PBE+D3(BJ) run on VW3S4Se4 [P3m1] finished: net magnetic moment μ = 0.07 μB/atom
revTPSS run on Cs2Ga2Br3Cl3 [Fmm2] finished: cell volume per atom = 31.7 Å3/atom
rev-vdW-DF2 run on Mo4SSe7 [P3m1] finished: cell volume per atom = 20.1 Å3/atom
AM05 run on ZrTi7N8 [C2/m], -1% biaxial strain in the (001) plane finished: density of states within about 0.4 eV of the Fermi energy = 0.396 states/eV per atom
r2SCAN+rVV10 run on YSnPI2 [P-6m2], at a pressure of 6 GPa finished: cell volume per atom = 34.1 Å3/atom
EAM (force field) run on cubic Laves phase ZrW2 finished: cell volume per atom = 18.5 Å3/atom; vs experiment: volume 18.51 Å³/atom (diffraction)
DFT (PBEsol) run on Pb2SSe [P2/m] finished: unit cell dimension a = 7.349 Å, unit-cell edge length b = 4.244 Å, lattice parameter c = 10.40 Å, mass density = 8.072 g cm⁻³, mean nearest-neighbor separation = 2.981 Å, conventional unit cell angle β = 90.00 degrees
DFT (PBEsol) run on Fe2CoPd2Ni3 [C2/m] finished: density of states within about 0.2 eV of the Fermi energy = 0.740 states/eV per atom, spin polarization near E_F = -62.51 %, maximum site-projected spin moment = 2.942 μ_B